DFT results

* orthorhombic CdPb2CuO4 [#25], at 6 GPa: PBE+D3(BJ) length of lattice vector a 5.763 Å, unit cell dimension b 5.771 Å, unit-cell edge length c 3.421 Å, volumetric mass density 9.549 g/cm³, average nearest-neighbour interatomic distance 2.098 Å, average nearest-neighbor distance at the 4-coordinate Pb site 2.366 Å
* CdSnGe2O7 [C2]: vdW-DF-C09 atomic volume 13.1 A^3/atom
* Ru2MoSi6 [I4/mmm]: LDA ΔE_f -0.41 eV atom⁻¹
* WSeTe [P-3m1], +1% biaxial strain in the (0001) plane: r2SCAN+D3(BJ) (remark: without LO-TO splitting) ω_max(Γ) 282 1/cm
* orthorhombic GaAl2Sb2As [#44], (001)-plane biaxial strain: +1.5%, cell clamped out of plane: mBJ theoretical VBM–CBM gap 1.12 eV
* CeSi [Pnma], -2% uniaxial strain along [010]: CHGNet 0.3.0 (machine-learned potential) E(ε) − E(0) 1.578 meV per atom, uniaxial tensile stress (negative in compression) -1.093 GPa
* hexagonal Ag6CSe [#187]: PET-MAD-S 1.6 (machine-learned potential) lowest optical-branch frequency at the BZ center (negative for an imaginary mode) -198.8 1/cm
* monoclinic MgNb2O6 [#14]: PBE theoretical VBM–CBM gap 3.22 eV; vs observed: MgNb2O6 (Pbcn): optical gap = 4.2 eV (single crystal, 15 K, optical absorption edge)
* orthorhombic Lu2Mn3Si6 [#65]: PBE ΔE_f -0.31 eV atom⁻¹
* tetragonal HfZrN2 [#123], +1% [100] uniaxial strain: rev-vdW-DF2 mean density of states in a window of roughly ±0.2 eV centred on E_F 0.311 states/eV per atom, mean carrier speed at the Fermi energy 10.05 10⁵ m/s, E(ε) − E(0) 1.265 meV per atom, uniaxial tensile stress (negative in compression) 3.378 GPa
* ZnCdC2O6 [R-3]: r²SCAN theoretical VBM–CBM gap 3.91 eV
* YZrPt2 [Amm2]: SevenNet-0 (machine-learned potential) bulk modulus B_0 120 GPa